Calculated properties

Q: What does DFT (LDA) give for BiH₆Rb (Pmmm) (at a pressure of 2.5 GPa)?
A: The D(E) averaged from about 0.2 eV below to about 0.2 eV above EF is 0.192 states/eV per atom.

When CuCNS (P63mc) is measured, the band gap is 3.6 eV.
Q: What does DFT-HSE06 give for CuCNS (P63mc)?
A: The calculated band gap is 3.19 eV.

Q: What does DFT-r2SCAN give for Cs₂O₇U₂ (C2/m)?
A: The static k value is 12.7.

Task: estimate the DFT-r2SCAN result for Hf₃Ni₄ (I4/mmm).
Answer: D(E) averaged from about 0.2 eV below to about 0.2 eV above EF 0.886 states/eV per atom

Q: What does DFT (LDA) give for FePb₄ (P4/mcc) (in the FeSn₄ lattice)?
A: The D(E) averaged from about 0.4 eV below to about 0.4 eV above EF is 0.631 states/eV per atom and the maximum local spin moment is 0.000 Bohr magnetons.

Q: What does PET-OMat-S (machine-learned potential) give for AgAu₂Ni₃Sn₂ (Amm2)?
A: The frequency of the lowest Γ-point optical mode (negative values denote imaginary frequencies) is 33.00 cm⁻¹.

Task: estimate the rSCAN result for Co₂NiRu (Cm) (+0.75% shear, axes [100] and [010]).
Answer: D(E) averaged from about 0.2 eV below to about 0.2 eV above EF 1.045 states/eV per atom, avg. Fermi velocity vF 2.814 10⁵ m/s, spin polarization near the Fermi level -35.14 % and maximum local spin moment 1.918 Bohr magnetons

Task: estimate the DFT-r2SCAN result for Al₄AsGa₄PSb₆ (Cm) (at a pressure of 1.5 GPa).
Answer: cell parameter a 28.78 Å, b lattice parameter 4.210 Å, lattice parameter c 7.288 Å, crystal density 4.755 g/cc, mean nearest-neighbour (NN) spacing 2.544 Å and minimum first-shell distance around Sb 2.606 Å

Experiment gives CdO (Fm-3m) a volume of 12.95 Å³/atom (diffraction).
Task: estimate the DFT (LDA) result for CdO (Fm-3m).
Answer: atomic volume 12.4 Å³/atom

Q: What does PET-OMat-S (machine-learned potential) give for Ru3NiGa2 (P-3m1) (remark: without LO-TO splitting)?
A: The highest phonon wavenumber at q = 0 (without LO–TO splitting) is 245 cm⁻¹.

Q: What does LDA (VWN) give for FePd₂Rh (P4/mmm) (UUD spin structure)?
A: The D(E) averaged from about 0.4 eV below to about 0.4 eV above EF is 1.165 states/eV per atom, the spin polarization near the Fermi level is -1.77 % and the maximum local spin moment is 3.076 Bohr magnetons.

Task: estimate the r2SCAN+SOC result for Ag₆GaZn (P4/mmm).
Answer: atomic volume 16.7 Å³/atom

Q: What does DFT-r2SCAN give for Ag₃Cu₄Pt (Pmm2)?
A: The cell parameter a is 3.849 Å, the b lattice parameter is 3.973 Å, the lattice parameter c is 7.424 Å, the crystal density is 11.30 g/cc, the mean nearest-neighbour (NN) spacing is 2.630 Å and the minimum first-shell distance around Pt is 2.611 Å.

Q: What does DFT-PBEsol give for Co₂Lu₂O₃Se₂ (I4/mmm) (remark: not the ground state)?
A: The frequency of the lowest Γ-point optical mode (negative values denote imaginary frequencies) is -96.72 cm⁻¹.

Task: estimate the DFT-PBEsol result for GaLaZn (Imm2).
Answer: atomic volume 21.6 Å³/atom

Task: estimate the DFT-r2SCAN result for PbS₆Sn₅ (C2/m).
Answer: average distance from the S site to its 6 nearest neighbors 2.920 Å

Q: What does DFT-r2SCAN give for Au₂Cd₂ScY (P4/mmm) (under biaxial strain of +1.5% in the (110) plane)?
A: The lattice strain Δd/d0 of the (110) planes is -1.013 %.

Q: What does MACE-MPA-0 (machine-learned potential) give for Al₂CuNiRu₂ (P4mm)?
A: The frequency of the lowest Γ-point optical mode (negative values denote imaginary frequencies) is 65.72 cm⁻¹.

Task: estimate the RPA@r2SCAN result for GeMg₂N₄Si (I4̄).
Answer: formation enthalpy -0.98 eV/atom

Q: What does DFT-r2SCAN give for AsSbSiZn (I2₁2₁2₁)?
A: The calculated smallest valence-to-conduction band gap at the same k-point is 0.681 eV.

Task: estimate the vdW-DF2 result for Ti3Sn (Pm-3m) (+0.8% biaxial strain in the (001) plane).
Answer: atomic volume 19.0 Å³/atom

Q: What does DFT-r2SCAN give for Br₄ITl₅ (C2/m) (remark: doubtful)?
A: The effective mass of electrons is 0.33 m0.

Q: What does DFT-PBEsol give for AgCl₅Mg₂ (Cmcm) (remark: doubtful)?
A: The hole effective mass (harmonic mean over directions) is 8.869 m0.

Task: estimate the SCAN+rVV10 result for AlB4P3As2 (R3m).
Answer: calculated band gap 0.45 eV

Q: What does DFT (LDA) give for Sn₃Te (I4̄)?
A: The D(E) averaged from about 0.4 eV below to about 0.4 eV above EF is 0.544 states/eV per atom.

Task: estimate the DFT-HSE06 result for RhRu6 (R-3m).
Answer: D(E) averaged from about 0.2 eV below to about 0.2 eV above EF 0.798 states/eV per atom

Q: What does DFT (LDA) give for AuCoIn₂Ni₂ (P4̄m2) (remark: not the ground state)?
A: The magnetic moment is 0.22 μ_B/atom.

Task: estimate the DFT-r2SCAN result for Hf₂RhV₃ (R3̄m) (under biaxial strain of -1% in the (0001) plane).
Answer: D(E) averaged from about 0.2 eV below to about 0.2 eV above EF 0.590 states/eV per atom, energy relative to the unstrained structure 2.543 meV/atom and avg. in-plane stress (+ = tension) -2.501 GPa

Q: What does DFT-r2SCAN give for B₂V₃ (P4/mbm) ((001)-plane biaxial strain: +1.6%, cell clamped out of plane)?
A: The mean nearest-neighbour (NN) spacing is 2.108 Å, the minimum first-shell distance around B is 1.810 Å and the largest B–ligand distance in the first coordination shell is 1.810 Å.

Task: estimate the DFT-HSE06 result for BaCaAg2As2 (P-3m1) (+1.5% uniaxial strain along [11-20], other dimensions held).
Answer: calculated band gap 0.44 eV

Task: estimate the MACE-MPA-0 (machine-learned potential) result for Y2CuO4 (I4/mmm).
Answer: elastic stiffness constant C44 25.73 GPa, νH 0.333, polycrystalline P-wave velocity 6.299 km s⁻¹, shear sound speed (polycrystalline) 3.154 km s⁻¹ and θD from the mean sound velocity 451.0 K

Q: What does DFT-PBEsol give for Cu₅Pd₂ (C2/c)?
A: The atomic volume is 12.4 Å³/atom.